{"compound": "Tl2SbBi", "space_group": "P-4m2", "method": "PET-OMAD-S (machine-learned potential)", "elastic constant C44 [GPa]": 16.44, "Poisson's ratio from the Hill-averaged bulk and shear moduli": 0.340, "aggregate compressional wave velocity VP [km s⁻¹]": 2.480, "aggregate shear-wave velocity VS [km s⁻¹]": 1.220, "Debye temperature from elastic wave velocities [K]": 121.1}
{"compound": "Fe7Ni", "space_group": "Pmmm", "system": "-1% (100) biaxial strain", "method": "PBEsol", "volume [Å3/atom]": 10.9}
{"compound": "titanium monosilicide (TiSi)", "space_group": "Cmmm", "method": "PET-OMat-S (machine-learned potential)", "formation energy per atom [eV/atom]": -0.54, "experiment": "TiSi (Pnma): formation enthalpy = -39.2 kcal/mol (298 K)"}
{"compound": "HfTaZr", "space_group": "P4/nmm", "method": "r2SCAN", "computed bandgap energy [eV]": 0.00}
{"compound": "AgGa2PSe2", "space_group": "I-4m2", "method": "HSEsol", "computed direct band gap [eV]": 1.183}
{"compound": "Ag3CuY4Te8", "space_group": "P-4", "system": "keeping the Ag3CuIn4Te8 lattice", "method": "r2SCAN", "directionally averaged hole effective mass (harmonic mean) [mₑ]": 1.976}
{"compound": "Mn3Se4", "space_group": "P63/m", "system": "nonmagnetic calculation", "method": "r2SCAN", "unit-cell parameter a [angstrom]": 9.178, "length of lattice vector c [angstrom]": 3.421, "crystal density [g/cm^3]": 6.397, "nearest-neighbor distance averaged over all atoms [angstrom]": 2.312}
{"compound": "NiSe2", "space_group": "P63/mmc", "method": "PET-OMat-S (machine-learned potential)", "remark": "doubtful: it includes the strain energy of another functional's geometry", "formation energy per atom [eV/atom]": -0.11, "experiment": "NiSe2 (Pa-3): formation enthalpy = -109 kJ/mol, or -0.376 eV per atom (give or take 0.044, at 298 K)"}